Calculated properties

Crystal & Space group & System & Theory & Remark & Result & expt. \\
\hline
MnRu$_2$Sb & Fm-3m, cubic & substitutional Fe on the Mn site ($\mathrm{Fe_{Mn}}$), substitution level 1/8 & PBEsol+DMFT & - & maximum dynamically screened moment of a d shell in the paramagnetic state 3.728 μB; highest instantaneous on-site magnetic moment of the d electrons 3.855 μB & - \\
AuCuIn & I4mm, tetragonal & (100) face, slab thickness = 8.5 Å & HSE06 hybrid DFT & - & vacuum work function 4.11 eV & - \\
VNiGa & P63/mmc & (11-20) surface, 8.2 Å film & HSE03 & doubtful: it includes the strain energy of another functional's geometry & surface energy σ 1.87 J/m2 & - \\
LaRu2Ga2B & P4/mmm & Li substituting for Ga, 1 in 8 & HISS & - & D(E) averaged from about 0.4 eV below to about 0.4 eV above E$_F$ 0.279 states/eV per atom & - \\
ZnS2C2O6F6 & R-3 & sheet, 1 layer & MACE-MPA-0+D3(BJ) (machine-learned potential) & - & energy of cleavage 0.13 J/m2 & - \\
KPZn & - & slab cut parallel to the (11-20) plane, thickness ≈ 10 Å, indices referred to the ordered cell & r2SCAN meta-GGA & - & IP 3.69 eV & - \\
Ag$_2$Au$_{10}$Ca & P-1, triclinic & substitutional Li on the Ag site ($\mathrm{Li_{Ag}}$), substitution level 1/4 & r2SCAN meta-GGA & - & substitutional energy -1.12 eV & - \\
Sr2V2O7 & - & (110) film, about 12 Å thick (on the ordered crystal's own axes), with S for the outermost O & SOGGA & - & calculated VBM–CBM gap 2.36 eV & - \\
CTaTiZn & R3m, rhombohedral & (11-20) face, slab thickness = 7.7 Å & GAM & doubtful: it includes the strain energy of another functional's geometry & surface energy σ 2.52 J/m2 & - \\
Janus SSeSn & P3m1, trigonal & freestanding sheet, layer number N = 1 & DFT-LDA & - & m$_h$* (harmonic average over directions) 0.954 m_e & - \\
La$_2$OSe$_2$ & Cmc2$_1$, orthorhombic & (110) face, slab thickness = 4.0 Å & HISS & - & IP 5.15 eV & - \\
Y2FePt3Si4 & C222 & Lu substituting for Y, 1 in 6 & MACE-MPA-0 (machine-learned potential) & - & substitutional energy 0.30 eV & - \\
Hf2Zr5C3N4 & Cm & neutral Zr vacancy (site 1 of 5), 42-atom cell & HSE06 hybrid DFT & - & D(E) averaged from about 0.4 eV below to about 0.4 eV above E$_F$ 0.179 states/eV per atom & - \\
Ag3PS4 & Pmn21 & - & HSE06 hybrid DFT & - & cell length a 7.752 angstrom; b-axis lattice constant 6.882 angstrom; c lattice constant 6.595 angstrom & a = 7.638, b = 6.853, c = 6.498 Å (single crystal, 296 K, single-crystal XRD, on the paper's own axes) \\
C$_4$Nb$_4$Ti & I4/m, tetragonal & (001) face, slab thickness = 4.4 Å & DFT (PBEsol) & - & surface energy σ 2.13 J/m2 & - \\
GaMg$_6$Zn & Fmmm, orthorhombic & substitutional Au on the Mg site ($\mathrm{Au_{Mg}}$) (next to 2 Ga, 8 Mg and 2 Zn), substitution level 1/24 & SG4 & - & D(E) averaged from about 0.4 eV below to about 0.4 eV above E$_F$ 0.392 states/eV per atom & - \\
YScSe2 & R3m & (11-20) surface, 3.8 Å film & BEEF-vdW & - & vacuum work function 3.87 eV & - \\
Ga4NP2As & P3m1 & (11-20) surface, 5.6 Å film & HSE06 hybrid DFT & - & conduction band minimum below the vacuum level 4.09 eV & - \\
ordered Ga$_{0.5}$Al$_{1.5}$NAs & P3m1, trigonal & substitutional Si on the As site ($\mathrm{Si_{As}}$) (next to 4 Al), substitution level 1/8 & BEEF-vdW & - & D(E) averaged from about 0.4 eV below to about 0.4 eV above E$_F$ 0.146 states/eV per atom & - \\
Ba3Sr3Mg2 & Immm & (100) surface, 8.9 Å film & HISS & - & vacuum work function 2.51 eV & - \\
Ag$_3$Au$_2$ & C2/m, monoclinic & - & r2SCAN meta-GGA & - & cell volume per atom 17.4 Å^3/atom & - \\
Al$_3$Hf$_2$Zr$_2$ & Cmmm, orthorhombic & - & DFT-LDA & - & D(E) averaged from about 0.4 eV below to about 0.4 eV above E$_F$ 0.583 states/eV per atom & - \\
InLa$_3$Sn$_3$ & C2/m, monoclinic & (001) face, slab thickness = 14.7 Å & vdW-DF-cx & - & vacuum work function 2.62 eV & - \\
K$_4$PbSe$_2$SnTe$_2$ & Pm, monoclinic & - & HSE06 hybrid DFT & - & E$_f$ -0.92 eV atom⁻¹ & - \\
Cd$_2$S$_3$Se$_3$Zn$_4$ & P3m1, trigonal & substitutional Te on the S site ($\mathrm{Te_{S}}$) (site 1 of 3), substitution level 1/12 & r²SCAN+rVV10 & - & substitutional energy 0.86 eV & - \\
Y3RuIn3Ge2 & P-62m & (10-10) surface, 6.3 Å film & DFT-LDA & doubtful: it includes the strain energy of another functional's geometry & surface energy σ 1.32 J/m2 & - \\
Hf$_3$N$_8$TiZr$_3$ & R-3m, rhombohedral & neutral Zr antisite on the Hf site ($\mathrm{Zr_{Hf}}$), 30 atoms per supercell, pure elements as reference & DFT (PBEsol) & - & energy of formation 0.04 eV & - \\
AuCu$_6$Sn$_5$ & Pm, monoclinic & - & BEEF-vdW & - & D(E) averaged from about 0.4 eV below to about 0.4 eV above E$_F$ 0.367 states/eV per atom & - \\
Co$_5$Fe$_2$NiPt & Cm, monoclinic & - & DFT (PBEsol) & - & calculated VBM–CBM gap 0.00 eV & - \\
CaCl$_4$Mn & - & freestanding sheet & DFT-LDA & - & IP 6.86 eV & - \\
CoAgCu3 & I4mm & neutral Cu vacancy (next to 4 Ag, 4 Co and 4 Cu), 25-atom cell & PBEsol+DMFT & - & maximum dynamically screened moment of a d shell in the paramagnetic state 1.386 μB; highest instantaneous on-site magnetic moment of the d electrons 1.756 μB & - \\
Ag$_3$PdSb$_4$Sr$_2$ & P-4m2, tetragonal & - & r2SCAN meta-GGA & - & D(E) averaged from about 0.4 eV below to about 0.4 eV above E$_F$ 0.366 states/eV per atom & - \\